DFT results

crystal & space group & case & functional & remark & result & measured \\
\hline
AsGaInP & Pmm2 & +2.4% uniaxial strain along [010], other dimensions held & SevenNet-l3i5+D3(BJ) (machine-learned potential) & without LO-TO splitting & highest zone-center phonon frequency 331 cm-1 & - \\
GeAs2S2Te2 & R-3m & - & r2SCAN+rVV10 & doubtful & computed band gap 0.00 eV & - \\
3R-copper(I) aluminate & - & - & MACE-MPA-0 (machine-learned potential) & - & volume 10.3 Å³/atom & volume = 10.04 Å³/atom (diffraction) \\
hexagonal GaInO$_3$ & - & +2% biaxial strain in the (0001) plane, other dimensions held & DFT-PBE & - & mean electron effective mass 0.18 m_e & - \\